Calculated properties

compound & symmetry & system & theory & volume [Å³/atom] & expt. \\
\hline
MgZnO$_{2}$ & Cm & (001) in-plane biaxial strain of -0.75% & PBEsol & 11.8 & - \\
Mn6GaSn & P-6m2 & - & MACE-MPA-0 (machine-learned potential) & 13.3 & - \\
Ge & - & - & r2SCAN & 22.9 & volume = 22.64 Å³/atom (298 K, diffraction) \\
GeSn5 & P3m1 & -4.5% uniaxial strain along [0001] & PBEsol & 32.1 & - \\
BiGaO$_{3}$ & C2/m & uniaxial [001] strain of +0.8% & PBE+D4 & 13.7 & - \\
Pd$_{3}$In$_{3}$Sn$_{2}$ & R3m & under an applied pressure of 4 GPa & PBE & 21.3 & - \\
ZrTi3O8 & P2/m & +1.5% biaxial strain in the (100) plane & GFN1-xTB (tight binding) & 10.0 & - \\
Sn3Si3C4Ge2 & Cm & +1% biaxial strain in the (001) plane & PBEsol & 16.3 & - \\